1. KTlCl4 [I41/a]: PBEsol volume per atom 29.9 A^3/atom [observed: volume = 30.33 Å³/atom (diffraction)]
2. AgInGa2 [P4/mmm], Zn incorporated on the Ag sublattice (ZnAg), site fraction 1/8: MACE-MPA-0 (machine-learned potential) ΔE_sub 0.10 eV
3. Sr3HfV2O9 [P-3m1], neutral H interstitial (H_{i}), pure-element reservoirs, 30-atom supercell: r2SCAN+rVV10 (remark: doubtful: it includes the strain energy of another functional's geometry) ΔEf 3.12 eV
4. HfSnS4 [P3m1], neutral Hf-on-Sn antisite (HfSn) (site 1 of 2), pure-element reservoirs, 48-atom supercell: optB88-vdW (remark: doubtful: it includes the strain energy of another functional's geometry) ΔEf -3.64 eV
5. ScCrO4 [I41/amd]: HSE06 maximum site-projected spin moment 0.863 μB
6. CdZn5Se3Te3 [Cm], Li substituting for Zn (site 3 of 5), 1 in 15: AM05 (remark: doubtful: it includes the strain energy of another functional's geometry) ΔE_sub -0.24 eV
7. Y2Co2Zn [P4/mbm], neutral vacant Co site (VCo), 30 atoms/cell: rMS-RPBEl electronic DOS in a window of about ±0.4 eV centered on the Fermi energy 0.796 states/eV per atom, spin polarization near the Fermi level -19.27 %, total spin moment per cell 6.795 μB, maximum site-projected spin moment 0.931 μB
8. FeCo5Pd2 (11-20) [P3m1], slab thickness = 6.4 Å: HSE12 (remark: doubtful: the cells may be in different spin or electronic states, so their differences needn't come from the stated change) magnetic moment per atom 1.72 μB per atom
9. MgScPd4Ga2 [P4/mmm]: r2SCAN+rVV10 electronic DOS in a window of about ±0.4 eV centered on the Fermi energy 0.441 states/eV per atom
10. SrMgGe3 [Cmcm], (001) surface, 8.1 Å film: HSE06 electronic DOS in a window of about ±0.2 eV centered on the Fermi energy 0.237 states/eV per atom
11. BaLaAuTe3 [Cmcm], Mn incorporated on the Au sublattice (MnAu), site fraction 1/6: PBEsol (remark: doubtful: the moment doesn't fit the electron count, so bands are partly filled on this k-mesh) total spin moment per cell 4.669 μB, maximum site-projected spin moment 3.913 μB
12. Lu2Cu2In (100) [P4/mbm], slab thickness = 7.2 Å: r2SCAN (remark: doubtful) electronic DOS in a window of about ±0.2 eV centered on the Fermi energy 0.769 states/eV per atom
13. RhCo4Ga5 (110) [P4/mmm], slab thickness = 6.1 Å: r2SCAN (remark: doubtful: the cell isn't fully relaxed) magnetic moment per atom 0.24 μB per atom
14. Fe2Pd5 [C2/c], (001) surface, 7.0 Å film: PBEsol+DMFT largest lasting magnetic moment of any d shell in the paramagnetic regime 3.029 μB, instantaneous d-shell moment (maximum over sites) 3.118 μB
15. Cs2AgRhF6 [Fm-3m]: PBEsol enthalpy of formation -2.00 eV/atom
16. TiRu3P2 (110) [Pmc21], slab thickness = 9.8 Å: vdW-DF3-opt2 vacuum work function 4.47 eV